1. SrAl2Te4 [Cccm]: HSE12 theoretical band gap 2.5 eV
2. antiperovskite Sc3InN [Pm-3m, no. 221]: optB88-vdW volume 18 Å³/atom; vs experiment: volume = 17.60 Å³/atom (diffraction)
3. Hf3S5Se [R3, no. 146]: optB88-vdW hole mass (harmonic mean over directions) 0.694 m_e
4. CsAuHgTe2 [Cmme]: r²SCAN lowest optical phonon at the zone centre (negative if imaginary) 20.50 cm⁻¹
5. Ir2Te [P63/mmc, no. 194]: r2SCAN+rVV10 density of states within about 0.2 eV of the Fermi level 0.840 states/eV per atom
6. La4Au2Zn5Ag [Fmm2]: MACE-MPA-0 (machine-learned potential) (remark: doubtful: the cell and its end members may not have kept one structure) energy of mixing from La2AuAg3 and La2AuZn3 in the Pmm2 structure -7.338 meV/atom
7. InBN2 [P-4m2], -1.5% biaxial strain in the (110) plane: HSE theoretical smallest direct gap 2.053 eV
8. Ca2Sn2SbP [P4mm]: r²SCAN resistivity from phonons at 300 K (in the basal plane) 26.25 μΩ cm, resistivity from phonons at 300 K (along c) 221.0 μΩ cm, electron-phonon coupling constant λ 0.486, electrons' mean free path at 300 K 7.495 nm
9. LiCa4Ga3N6 [Im-3m, no. 229]: GGA-PBEsol hole mass (harmonic mean over directions) 0.731 m_e, shear modulus (Hill average) 34.84 GPa, Young's modulus (Hill average) 89.33 GPa, elastic constant C11 127.6 GPa, elastic constant C12 38.69 GPa
10. Ba2CN2Br2 [C2/m, no. 12]: HSE volume 27 Å³/atom
11. zinc-blende GaAs [F-43m], +0.75% shear strain between [110] and [001]: GGA-PBEsol energy relative to the unstrained cell 0.225 meV/atom, shear stress 0.411 GPa
12. BaSnZr2O6 [Imm2]: GGA-PBEsol volume 15 Å³/atom
13. MnZnSe2 [P-4m2, no. 115]: SCAN+rVV10 (remark: not the ground state) hole mass (harmonic mean over directions) 0.389 m_e, largest spin moment on one atom 4.350 μB
14. Zr8Pt2CuNi [I4/mmm, no. 139]: HISS volume 20 Å³/atom
15. NiSnF6 [R-3, no. 148], uniaxial strain ∥ [0001]: -3%, transverse dimensions constant: DD-r2SCANH largest spin moment on one atom 1.857 μB
16. In6GaP2As5 [R3m, no. 160]: GGA-PBEsol shear modulus (Hill average) 28.73 GPa, Young's modulus (Hill average) 74.24 GPa, elastic constant C11 101.9 GPa, elastic constant C12 40.11 GPa, elastic constant C13 34.25 GPa, elastic constant C33 114.2 GPa
17. NaBeAs [P4/nmm, no. 129]: r2SCAN-L volume 17 Å³/atom; vs experiment: NaBeAs (P63/mmc): volume = 18.85 Å³/atom (diffraction)
18. HfPdGe [F-43m, no. 216], lattice fixed to that of TiPdGe: vdW-DF2 (remark: without LO-TO splitting) highest zone-center phonon frequency 207 cm-1
19. CdTe, strained +1.5% in shear between [001] and [110]: MN15 theoretical band gap 2.4 eV; vs experiment: unstrained CdTe (F-43m): band gap = 1.49 eV (300 K)
20. Lu2O3 [R-3, no. 148]: GGA-PBEsol lowest optical phonon at the zone centre (negative if imaginary) 98.76 cm⁻¹, mean lattice thermal conductivity at 300 K 10.02 W/(m K), lattice thermal conductivity across the c axis at 300 K 11.59 W/(m K), lattice thermal conductivity along the c axis at 300 K 6.879 W/(m K), mean lattice thermal conductivity at 300 K with a single isotope of each element 10.02 W/(m K); vs experiment: Lu2O3 (Ia-3): thermal conductivity = 12.6 W/(m K) (single crystal, undoped); Lu2O3 (bixbyite, Ia-3): thermal conductivity = 12.2 W/(m K) (298 K, undoped), thermal conductivity = 12.5 W/(m K) (303 K, undoped)
21. Ca2CdIBr5 [Cm, no. 8], uniaxial [010] strain of +2.4%: rVV10 theoretical smallest direct gap 2.447 eV
22. Mg2EuAs2 [P-3m1], -0.5% biaxial strain in the (0001) plane: PBEsol+D3(BJ)+U net magnetic moment 1.4 μB/atom
23. MgHgZnSe3 [P3m1, no. 156]: PET-MAD-S 1.6 (machine-learned potential) elastic constant C44 17.02 GPa, Poisson's ratio (Hill average) 0.333, longitudinal speed of sound in a polycrystal 3.676 km/s, transverse speed of sound in a polycrystal 1.838 km/s, elastic Debye temperature 206.7 K
24. GeSe2O6 [P21/c]: SevenNet-l3i5 (machine-learned potential) volume 15 Å³/atom
25. Pb2Sn2SeTe3 [R-3m, no. 166]: MACE-MPA-0 (machine-learned potential) shear modulus (Hill average) 20.45 GPa, Young's modulus (Hill average) 52.10 GPa, elastic constant C11 65.75 GPa, elastic constant C12 21.52 GPa, elastic constant C13 30.00 GPa, elastic constant C33 51.19 GPa
26. ZrNbMoRu [F-43m, no. 216]: r²SCAN density of states within about 0.2 eV of the Fermi level 0.791 states/eV per atom, mean Fermi velocity 4.239 10⁵ m/s, Drude plasma energy (mean over directions) 5.793 eV, resistivity times mean free path, ρλ (mean over directions) 7.625 10⁻¹⁶ Ω m²
27. Ti2SnGeO8 [Cmmm, no. 65]: DSH theoretical band gap 4.0 eV
28. CaZn3W4O16 [P2, no. 3]: r²SCAN mean distance from the Ca site to its 6 nearest neighbours 2.260 Å
29. Rb2PbCd2Se4 [C2/m]: TASK theoretical band gap 2.6 eV
30. CaGa2O4 [Fd-3m]: BEEF-vdW volume 12 Å³/atom; vs experiment: CaGa2O4 (P21/c): volume = 13.29 Å³/atom (diffraction)
31. BaScLiSSe2 [Cmcm, no. 63], under biaxial strain of +2% in the (100) plane, other dimensions fixed: DFT-LDA theoretical band gap 1.2 eV
32. YIn4P5 [I-4m2]: HSE theoretical smallest direct gap 1.574 eV, hole mass (harmonic mean over directions) 0.406 m_e